Simulation summary

formula, space group, case, method, remark, result, experiment
trigonal Mn2HgS3, "P3m1, no. 156", -, PBE, -, mean density of states in a window of roughly ±0.4 eV centred on EF 0.247 states/eV per atom; spin polarization around the Fermi energy -15.98 %; highest spin moment of any atom 4.312 Bohr magnetons, -
rhombohedral lithium bismuthate (LiBiO3), "R-3c, no. 167", -3% (0001) biaxial strain, PBEsol, -, ε⊥ (normal to the (0001) plane) 3.001 %, -
monoclinic Zr2Mo5CrN8, "P2/m, no. 10", at 6 GPa, WC, -, calculated bandgap 0.00 eV, -
orthorhombic Zr2V3W4Mo, "Cmm2, no. 35", -, PBEsol, -, calculated bandgap 0.00 eV, -
trigonal ZrGeSi2O8, "P3, no. 143", at 2 GPa, MACE-MPA-0 (machine-learned potential), -, volume 17.8 Å³/atom, -
2H-tungsten(IV) selenide, -, -, r2SCAN+D3(BJ)-ATM, without LO-TO splitting, top zone-centre optical mode 310 1/cm, highest zone-centre phonon 310 cm⁻¹ (resonant Raman scattering)
orthorhombic BaMnPbAs, "Imm2, no. 44", -, r2SCAN, doubtful: it includes the strain energy of another functional's geometry, E_f -0.62 eV per atom, -
rhombohedral cadmium hexafluorozirconate (CdZrF6), "R-3m, no. 166", -, PBEsol, -, volume 9.9 Å³/atom, -
CdZnTe2, R3m, -, rVV10, -, calculated bandgap 0.63 eV, -
SrCdZnAs2, P3m1, +2% biaxial strain in the (0001) plane, r2SCAN+D4, -, volume 24.6 Å³/atom, -
monoclinic Rb6InAlO6, "Cm, no. 8", -, SevenNet-l3i5 (machine-learned potential), -, bulk modulus K 32 GPa, -
tetragonal NbWO5, "I4mm, no. 107", -, MACE-MPA-0 (machine-learned potential), -, volume 19.2 Å³/atom, -